According to SevenNet-l3i5 (machine-learned potential), ScInAlN3 (#44) has a frequency of the lowest Γ-point optical mode (negative values denote imaginary frequencies) of -132.4 cm-1.

According to PET-MAD-S 1.6 (machine-learned potential), ordered Cd0.5Zn0.5Te (#156) (under uniaxial strain of +1.5% in the [11-20] direction, other dimensions fixed) has a frequency of the lowest Γ-point optical mode (negative values denote imaginary frequencies) of 34.19 cm-1.

At the DFT-PBEsol level, LiAgCl2 (#166) shows a frequency of the lowest Γ-point optical mode (negative values denote imaginary frequencies) of 81.34 cm-1.

According to DFT-PBEsol, SiC (P3m1) (+1.12% shear strain between [0001] and [1-100]) has a frequency of the lowest Γ-point optical mode (negative values denote imaginary frequencies) of 162.5 cm-1, an average ε_∞ of 7.162 and a directionally averaged long-wavelength refractive index of 2.676. Measurements on unstrained SiC (phase not stated) find a refractive index of 2.55. Measurements on unstrained SiC (α) find an electronic permittivity of 6.7 (from n squared).

At the PBE+D3(BJ) level, NbW2MoS8 (#25) shows a frequency of the lowest Γ-point optical mode (negative values denote imaginary frequencies) of 29.85 cm-1.

According to DFT-PBEsol, Zr3NbN4 (#65) (shear strain of +3.38% between the [001] and [010] directions) has a frequency of the lowest Γ-point optical mode (negative values denote imaginary frequencies) of 137.1 cm-1.

At the PET-MAD-S 1.6 (machine-learned potential) level, Ba2InTaO6 (barium indium tantalate) (#123) shows a frequency of the lowest Γ-point optical mode (negative values denote imaginary frequencies) of -130.2 cm-1.

According to PET-OMat-S (machine-learned potential), MoTe2 (molybdenum ditelluride) (#58) has a frequency of the lowest Γ-point optical mode (negative values denote imaginary frequencies) of 80.57 cm-1.

At the EAM (force field) level, PtAg2Au3 (#99) shows a frequency of the lowest Γ-point optical mode (negative values denote imaginary frequencies) of 38.58 cm-1.

At the DFT-PBEsol level, delafossite copper aluminum oxide (#166) shows a frequency of the lowest Γ-point optical mode (negative values denote imaginary frequencies) of 154.8 cm-1 and an average ε_∞ of 5.652. In the lab, it shows an electronic permittivity of 3.6 (single crystal, along c, refractive index from interference fringes).

At the SevenNet-0 (machine-learned potential) level, GeHf2O6 (#21) shows a frequency of the lowest Γ-point optical mode (negative values denote imaginary frequencies) of -64.25 cm-1.

At the PBE+D3(BJ) level, CdI2-type tin diselenide (+3% equibiaxial strain in (0001), other strain components zero) shows a frequency of the lowest Γ-point optical mode (negative values denote imaginary frequencies) of 119.7 cm-1.